When SnZnS2 (P-6m2) is calculated with rev-vdW-DF2, the density is 3.691 g/cm³, the mean distance to the nearest neighbour is 2.428 Å, the lattice constant a is 3.840 Å, the lattice constant c is 17.49 Å and the mean distance from the Zn site to its 3 nearest neighbours is 2.220 Å.
We ran hybrid DFT (HSE06) on ordered Ge0.375Si0.625 (Pmm2) (+1.5% isotropic strain within the (001) plane) (remark: doubtful: the step to a band edge, which was taken from another method's bands, may not hold here) and found that its calculated smallest direct gap is 0.983 eV.
We ran DFT-PBEsol on macedonite (lead titanate) (+0.8% isotropic strain within the (001) plane) (remark: without LO-TO splitting) and found that its top optical phonon is 631 cm-1. Experimentally, unstrained PbTiO3 (tetragonal perovskite, P4mm) has a highest zone-centre phonon of 626.8 cm⁻¹ (ceramic, 300 K, unpolarised Raman).
When ordered Ta0.5Nb0.5P (P3m1) is calculated with DFT-PBEsol, the mean Fermi velocity is 2.032 10⁵ m/s.
When ordered In0.75Ga0.25N (P6_3mc) is calculated with PET-MAD-S 1.6 (machine-learned potential), the volume is 14 Å³/atom.
We ran BLYP on LiCdF3 (Pm-3m) and found that its shear modulus (Hill average) is 13.86 GPa, its Young's modulus (Hill average) is 38.13 GPa, its elastic constant C11 is 100.9 GPa, its elastic constant C12 is 26.28 GPa and its elastic constant C44 is 6.08 GPa.
We ran optB88-vdW on PbZrTe3 (R3m) and found that its volume is 35 Å³/atom.
We ran AM05 on TiMoRu2 (P4/mmm) and found that its lowest optical phonon at the zone centre (negative if imaginary) is 134.7 cm⁻¹.